First-principles data

YRu2GeSi, (100) film, about 8 Å thick, with Fe for the outermost Ru | HSE06 | largest spin moment on one atom: 2.925 μB
tetragonal YLaSbO$_{2}$ (No. 107) | MACE-MPA-0 (machine-learned potential) | elastic constant C44: 11.12 GPa | Poisson's ratio (Hill average): 0.363 | longitudinal speed of sound in a polycrystal: 4.192 km/s | transverse speed of sound in a polycrystal: 1.942 km/s | elastic Debye temperature: 234.9 K
triclinic Al$_{2}$Ag$_{5}$ (No. 2), substitutional In impurity at the Al site, substitution level 1/8 | r2SCAN | substitution energy: 0.13 eV
trigonal SnPtLu (No. 157) | HSE06 | density of states within about 0.4 eV of the Fermi level: 0.280 states/eV per atom
orthorhombic GaFe$_{2}$Mn (No. 71) | PBEsol | volume: 11.6 Å³/atom
n = 2 Ruddlesden–Popper Ti$_{2}$Sr$_{3}$O$_{7}$, substitutional In impurity at the Ti site, substitution level 1/8 | PBEsol (remark: doubtful: the moment doesn't fit the electron count, so bands are partly filled on this k-mesh) | theoretical widest gap near the Fermi level: 1.964 eV | theoretical gap between filled and empty levels: 0.000 eV [observed: undoped Ti2Sr3O7 (I4/mmm): band gap 3.44 eV (powder, 295 K, diffuse reflectance)]
orthorhombic AuSr$_{2}$Ge$_{3}$ (No. 69), substitutional Zn impurity at the Ge site (site 2 of 2), substitution level 1/12 | PBEsol | density of states within about 0.4 eV of the Fermi level: 0.337 states/eV per atom
trigonal WTaSSe$_{3}$ (No. 164), substitutional I impurity at the Se site (site 2 of 3), substitution level 1/18 | r2SCAN+D3(BJ) | density of states within about 0.4 eV of the Fermi level: 0.313 states/eV per atom
hexagonal In$_{2}$AuNi$_{3}$ (No. 187), neutral Au on the In site (9-fold site), supercell size: 36 atoms | r2SCAN | density of states within about 0.4 eV of the Fermi level: 0.828 states/eV per atom
YBiV2O8 (I-4m2), (100) surface, 7.2 Å film | LDA (remark: doubtful: it includes the strain energy of another functional's geometry) | surface energy: 0.56 J/m2
AgGa3Al (P63mc), (10-10) surface, 10.2 Å film | PBEsol (remark: doubtful) | density of states within about 0.2 eV of the Fermi level: 0.352 states/eV per atom
cubic Bi$_{3}$Ba (111) (No. 221), 8.8 Å thick film | HISS | work function: 3.52 eV
Cu6Zn5Al (Cmmm), (010) surface, 12.6 Å film | r2SCAN | work function: 4.81 eV
Hf2TiInN (P4/mmm), neutral N vacancy, 30-atom cell | PBEsol (remark: doubtful: the moment doesn't fit the electron count, so bands are partly filled on this k-mesh) | net spin moment of the cell: 2.332 μB | largest spin moment on one atom: 0.211 μB
trigonal Cd$_{9}$Se$_{3}$Te$_{5}$S (No. 143), pair in the far arrangement | HSE06 | shortest distance between the two S atoms: 8.339 Å
V3Mn4Si (R-3m), Sn substituting for Si, 1 in 4 | r2SCAN (remark: doubtful) | density of states within about 0.4 eV of the Fermi level: 0.467 states/eV per atom | spin polarisation near the Fermi level: -56.14 % | net spin moment of the cell: 4.095 μB | largest spin moment on one atom: 1.537 μB